{"formula": "MgZrN₂", "sg": "R-3m", "case": "P = 10 GPa", "xc": "HSE06", "calculated E_gap [eV]": 1.92}
{"formula": "Mg₂AuN", "sg": "R-3m", "xc": "PBEsol", "K0 [GPa]": 95}
{"formula": "TaCuGe", "sg": "P63/mmc", "xc": "r²SCAN", "ρλ along the c-axis [10⁻¹⁶ Ω m²]": 8.691}
{"formula": "Mg₂NiAg", "sg": "Fm-3m", "case": "with the lattice vectors of Mg₂PtAg", "xc": "r²SCAN", "magnetic moment [μB per atom]": 0.00}
{"formula": "Ba₆NaCd₂In₃", "sg": "Immm", "case": "+1% (010) biaxial strain", "xc": "PBEsol", "DOS near EF (about ±0.4 eV) [states/eV per atom]": 0.804, "E(ε) − E(0) [meV per atom]": 0.893, "average in-plane normal stress (+ tensile, − compressive) [GPa]": 0.346}
{"formula": "RhInBr₆", "sg": "C2", "xc": "r2SCAN+D3(BJ)", "enthalpy of formation [eV atom⁻¹]": -1.00}
{"formula": "BaO (barium oxide)", "sg": "P6₃/mmc", "case": "P = 6 GPa", "xc": "rigid-ion Morse (force field)", "volume [A^3/atom]": 23.1}
{"formula": "ordered Sn₀.₂₅Si₀.₇₅", "sg": "P-3m1", "case": "+1.5% [0001] uniaxial strain", "xc": "PET-OMAD-S (machine-learned potential)", "E(ε) − E(0) [meV per atom]": 2.265, "uniaxial tensile stress (negative in compression) [GPa]": 1.990}
{"formula": "NiTa", "sg": "P4/nmm", "xc": "LAK", "enthalpy of formation [eV atom⁻¹]": -0.19}
{"formula": "alpha-TiCr₂", "case": "+1% [111] uniaxial strain", "xc": "PBEsol", "lowest zone-center optical phonon frequency (negative if imaginary) [cm-1]": 232.8}
{"formula": "SnC (tin carbide)", "sg": "P3m1", "case": "+2.4% (0001) biaxial strain", "xc": "MACE-MPA-0 (machine-learned potential)", "volume [A^3/atom]": 16.7}
{"formula": "Mg₂CdSe₂Te", "sg": "Cmc2₁", "case": "-1% [100] uniaxial strain", "xc": "r2SCAN+D3(BJ)", "calculated E_gap [eV]": 2.42}
{"formula": "HfRhP", "sg": "F-43m", "xc": "rSCAN", "enthalpy of formation [eV atom⁻¹]": -1.11}
{"formula": "ordered Mg₀.₅Zn₀.₅PbSe₂", "sg": "P-42m", "xc": "LDA", "hole effective mass mh* harmonically averaged over directions [mₑ]": 0.462}
{"formula": "CdPbBi2", "sg": "I-42d", "xc": "r2SCAN+SOC", "DOS near EF (about ±0.2 eV) [states/eV per atom]": 0.193}
{"formula": "Sc2SSe2", "sg": "C2/m", "xc": "PBEsol", "remark": "without LO-TO splitting", "top zone-centre optical mode [cm-1]": 319}
{"formula": "ordered AlAs₀.₅Sb₀.₅", "sg": "Pmn2₁", "xc": "r²SCAN", "electron band mass [mₑ]": 0.34}
{"formula": "B₄P₂AsSb", "sg": "R3m", "case": "P = 12 GPa", "xc": "N12-SX", "calculated direct gap Eg,dir [eV]": 2.695}
{"formula": "Sc3AlN4", "sg": "Cmmm", "xc": "PBEsol", "volume [A^3/atom]": 10.5}
{"formula": "bixbyite indium oxide", "case": "-1.2% (001) biaxial strain", "xc": "r²SCAN", "mass density [g/cm3]": 7.125, "average distance from each atom to its closest neighbor [Å]": 2.130, "shortest In–neighbor distance in the first coordination shell [Å]": 2.124, "maximum distance from In to its first-shell neighbors [Å]": 2.225, "(001) out-of-plane strain [%]": 1.195, "expt.": "unstrained In2O3 (bcc, Ia-3): density = 7.18 g/cm³"}
{"formula": "KNa₂SbO₄", "sg": "I-42m", "xc": "r²SCAN", "direction-averaged lattice contribution to the thermal conductivity at room temperature [W/m-K]": 2.786, "lattice thermal conductivity perpendicular to the c axis at room temperature [W/m-K]": 3.220, "lattice thermal conductivity κL along c at room temperature [W/m-K]": 1.917, "mean phonon thermal conductivity κph at room temperature, excluding phonon-isotope scattering [W/m-K]": 2.789}
{"formula": "BaLaAg2Sb2", "sg": "P-3m1", "xc": "PET-MAD-S 1.6 (machine-learned potential)", "VRH shear modulus G [GPa]": 24.56, "aggregate Young's modulus Y (VRH) [GPa]": 62.90, "elastic stiffness c11 [GPa]": 93.71, "elastic stiffness c12 [GPa]": 36.45, "elastic stiffness c13 [GPa]": 33.02, "elastic stiffness c33 [GPa]": 54.70}
{"formula": "CsCaCO₃F", "sg": "P-6m2", "xc": "HSE06", "calculated direct gap Eg,dir [eV]": 6.182}
{"formula": "Sc₂CuIn", "sg": "P4/mmm", "xc": "SG4", "volume [A^3/atom]": 19.3}
{"formula": "HfSiCSn", "sg": "P3m1", "xc": "optB88-vdW", "remark": "doubtful: it includes the strain energy of another functional's geometry", "enthalpy of formation [eV atom⁻¹]": 0.51}
{"formula": "YCo₄Ga", "sg": "F-43m", "case": "-2% [001] uniaxial strain", "xc": "HSE06", "magnetic moment [μB per atom]": 1.20, "expt.": "unstrained YCo4Ga (alloy, P6/mmm): saturation moment per atom = 0.7167 μB (4 K, magnetisation to 9 T)"}
{"formula": "Ag₂NaInBr₄", "sg": "P2/m", "xc": "r²SCAN", "remark": "doubtful", "hole effective mass mh* harmonically averaged over directions [mₑ]": 0.514}
{"formula": "CaCdZn₂Te₄", "sg": "R3m", "xc": "r²SCAN", "enthalpy of formation [eV atom⁻¹]": -0.77}
{"formula": "Y₃Au₂Ga", "sg": "P4/mmm", "xc": "HSE12s+SOC", "elastic stiffness c33 [GPa]": 123.4, "elastic stiffness c44 [GPa]": 46.66, "polycrystalline Poisson's ratio ν (Hill average)": 0.289, "aggregate compressional wave velocity VP [km/s]": 3.899, "polycrystalline transverse sound velocity [km/s]": 2.122, "Debye characteristic temperature from elastic data [K]": 247.3}
{"formula": "ZnLaYAl", "sg": "F-43m", "xc": "r²SCAN", "remark": "without LO-TO splitting", "top zone-centre optical mode [cm-1]": 220}
{"formula": "HfRh₄Zn₂Si", "sg": "P4/mmm", "xc": "PET-MAD-S 1.6 (machine-learned potential)", "remark": "without LO-TO splitting", "top zone-centre optical mode [cm-1]": 290}
{"formula": "V₅Ni", "sg": "Cmmm", "xc": "HSE06", "volume [A^3/atom]": 12.5}